DFT results

TbNiAl2 (Cmcm) was studied in DFT-PBEsol, where its net magnetic moment μ equals 1.55 Bohr magnetons per atom. Measurements on it find a saturation moment per atom of 1.755 μB (polycrystal, 2 K, isothermal magnetization).
Within TASK, Mo4CoGaSe5S3 (Cm, monoclinic) is found to have a net magnetic moment μ of 0.14 Bohr magnetons per atom.
BaWFeP2(100) (I-4m2, tetragonal) (film thickness 5.8 Å) was studied in DFT-r2SCAN, where its net magnetic moment μ equals 0.46 Bohr magnetons per atom.
Within DFT-r2SCAN, a (100) film of Ti2NbC (about 10 Å thick (on the ordered crystal's own axes), with Cr for the outermost Ti) is found to have a net magnetic moment μ of 0.47 Bohr magnetons per atom.